First-principles data

Ga4Co5Mn (R-3m), double counting: fixed, bands: r2scan, kelvin: 600 | r²SCAN+DMFT at 600 K with a fixed double counting, paramagnetic, with an assumed rate for phonons | electrical resistivity at 600 K from dynamical mean-field theory: 165 micro-ohm cm
zinc-blende cadmium sulfide (F-43m) | r2SCAN | volume: 25.4 Å^3/atom [measured: volume 24.81 Å³/atom (diffraction)]
CuRbO (I4/mmm) | r²SCAN+U+rVV10 | G: 13 GPa | modulus of elasticity: 34 GPa
GeW2O8 (P2/c) | HSE06 | lattice thermal conductivity along the most conductive direction at 300 K from the Boltzmann transport equation with HSE06: 9.91 W/(m K)
SnCa3Se4 (R-3m) | r²SCAN+rVV10 | volume: 26.3 Å^3/atom
ordered ZnSe0.5S0.5 (P-4m2) | r²SCAN+rVV10 | volume: 20.8 Å^3/atom
In3HgIr (Pm-3m) | r2SCAN | ρ_calc: 8.87 g/cm3 | decomposition energy ΔEd (compound minus competing phases): -1 meV/atom | cohesive energy Ec: 3.17 eV per atom | density of states at the Fermi level: 0.24 per eV per atom
Os2Ni5 (C2/c) | r2SCAN | volume: 11.5 Å^3/atom
SnZnK2Te4 (I-42m) | Boltzmann equation in r²SCAN | wave-like tunneling fraction of the lattice thermal conductivity at 300 K from the Boltzmann transport equation with r2SCAN: 5.84 % | κph anisotropy ratio (max/min, 300 K, r2SCAN-BTE): 3.03 | smallest principal value of the lattice thermal conductivity tensor at 300 K from the Boltzmann transport equation with r²SCAN: 0.72 W/(m K) | mean relative phonon linewidth at 300 K (BTE, r2SCAN): 2.82 % | mean phonon thermal conductivity at 300 K calculated with the r2SCAN functional: 1.21 W/(m K)
Be2Ge2As3P (C2) | r²SCAN+rVV10 | ρ_calc: 4.57 g/cm3 | decomposition energy ΔEd (compound minus competing phases): 3 meV/atom | cohesive energy Ec: 3.84 eV per atom
K3Sc(BO3)2 (P-3m1) | r²SCAN0 | ε_inf: 2.58 | frequency of the lowest Γ-point optical mode: 107 cm-1 | ω_max(Γ) with LO–TO splitting: 1384 cm-1
AlIn2P3 (I-4m2) | r²SCAN+rVV10 | net magnetic moment μ: 0.00 Bohr magnetons per atom
ZrWO4 (I41/amd) | r2SCAN | formation energy from the elements: -2.72 eV per atom
Zr3In2Te6 (C2/m), temperature: 300, mass of: In, mass: 12.0 | Boltzmann equation in r²SCAN, with In's mass set to 12 | mean relative phonon linewidth at 300 K (BTE, r2SCAN, one element's mass changed): 6.36 % | wave-like tunneling fraction of the lattice thermal conductivity at 300 K from the Boltzmann transport equation in r2SCAN with the mass of one element altered: 18.89 % | four-phonon scattering fraction for heat-carrying modes at 300 K from the Boltzmann transport equation with r2SCAN and an altered atomic mass for one element: 11.0 % | phonon mean free path at 50% cumulative lattice thermal conductivity at 300 K (BTE, r2SCAN, one element's mass changed): 7.2 nm
AlGaCu2Te2S2 (C2) | Boltzmann equation in r²SCAN | wave-like tunneling fraction of the lattice thermal conductivity at 300 K from the Boltzmann transport equation with r2SCAN: 1.97 % | κph anisotropy ratio (max/min, 300 K, r2SCAN-BTE): 1.08 | smallest principal value of the lattice thermal conductivity tensor at 300 K from the Boltzmann transport equation with r²SCAN: 4.96 W/(m K) | mean relative phonon linewidth at 300 K (BTE, r2SCAN): 3.50 % | mean phonon thermal conductivity at 300 K calculated with the r2SCAN functional: 5.11 W/(m K)
Al2Ca5Sb6 (Pbam) | HSE06 | calculated minimum vertical gap between the valence and conduction bands: 0.63 eV | calculated band-gap energy (incl. SOC): 0.56 eV [measured: optical gap 0.65 eV (Ca5Ga2As6 type, optical absorption)]
CoTe (P63/mmc) | r²SCAN+rVV10, from the optical spectrum | free-carrier plasma frequency ωp: 2.10 eV
In3Se4 (R-3m) | r²SCAN+rVV10 | formation energy from the elements: -0.66 eV per atom
BaZnIn6 (P4/mmm) | r2SCAN | volume: 27.7 Å^3/atom
Sc3RbSe4 (P63/mmc) | r2SCAN | formation energy from the elements: -1.83 eV per atom
Mn7P6O24 (P-1) | r²SCAN+U | G: 34 GPa | modulus of elasticity: 88 GPa
GaCdSbS (Pca21), (010)-oriented surface | r2SCAN | surface energy σ: 0.32 J m-2
Gd2SeI2 (R-3m) | HSE06 | calculated bandgap energy: 0.00 eV
PtRhMn6 (P4/mmm), (102)-oriented surface | r2SCAN | surface energy σ: 1.94 J m-2
YAuZn4 (P-6m2) | anisotropic Eliashberg theory in r²SCAN | superconducting transition temperature from anisotropic Eliashberg theory with the r2SCAN functional: 2.2 K
RaB6 (Pm-3m) | r2SCAN | ρ_calc: 5.99 g/cm3 | decomposition energy ΔEd (compound minus competing phases): -407 meV/atom | cohesive energy Ec: 5.92 eV per atom
CaSb4Te7 (P-3m1) | r²SCAN+rVV10 | largest eigenvalue of κ_lat (r2SCAN, phonon BTE, T = 300 K): 1.91 W/(m K)
double perovskite IrFeCa2O6, (001)-oriented surface | r2SCAN | surface energy σ: 1.34 J m-2
W4ZnCu3O16 (P1) | r²SCAN+U | volume: 11.1 Å^3/atom
SnPb3Te4 (Cmmm) | HSE06 (remark: without spin-orbit coupling) | calculated bandgap energy: 0.69 eV
Mn2SrAs2 (I4/mmm) | r2SCAN | κ-weighted median phonon MFP (r2SCAN, BTE, 300 K): 11.6 nm | τ_4ph⁻¹/τ_tot⁻¹ for heat-carrying modes (r2SCAN-BTE, T = 300 K): 16.0 %
In3AsSe2S (Pmn21) | r²SCAN+rVV10 | volume: 28.4 Å^3/atom